Calculated properties

compound; space group; expt.; theory; result
LiCu2TaSe4; P-42m; -; r2SCAN meta-GGA; r2SCAN gap without the coupling 1.69 eV
trigonal Cl₆CsLiSn; P312; -; r2SCAN+rVV10 shifted to the HSE06 gap; "onset of direct absorption at 1 per μm 4.61 eV; computed onset above band gap 0.14 eV; onset of direct absorption at 10 per μm 4.81 eV; direct absorption at 589 nm 0.00 per μm; efficiency of an ideal solar cell 0.5 μm thick by direct absorption 0.0 %"
tetragonal Fe₂MoNi; I4̄m2; -; r2SCAN meta-GGA; "interband ε2 (0.5 eV) 54; interband ε2 (0.75 eV) 45; interband ε2 (1 eV) 41; interband ε2 (1.25 eV) 33; interband ε2 (1.5 eV) 35; interband ε2 (2 eV) 32"
cubic La₂O₇Pa₂; Fd3̄m; -; r2SCAN+SOC; r2SCAN gap with the coupling 0.24 eV
hexagonal P₂Sc₆Zn; P6̄2m; -; r2SCAN meta-GGA; "field gradient Vzz (Zn) -1.00 ×10²¹ V/m²; field gradient's asymmetry (Zn) 0.00; quadrupole coupling size (Zn) 2.95 MHz; highest NQR line (Zn) 0.884 MHz; field gradient Vzz (P) 0.88 ×10²¹ V/m²; field gradient's asymmetry (P) 0.00"
orthorhombic F₆GaMgTl; Imma; -; r2SCAN meta-GGA; "energy above hull 0.0 meV/atom; cohesive energy 4.36 eV/atom; density 5.21 g/cm³; formation energy with spin-orbit coupling -3.013 eV/atom"
monoclinic C₈H₁₆FeN₄Na₂O₄S₂; P2₁/c; -; r2SCAN meta-GGA; r2SCAN gap without the coupling 3.35 eV
orthorhombic CsF₃MnO₃P; C222₁; volume 15.84 Å³/atom (293 K, diffraction); r2SCAN+U; volume 15.9 Å³/atom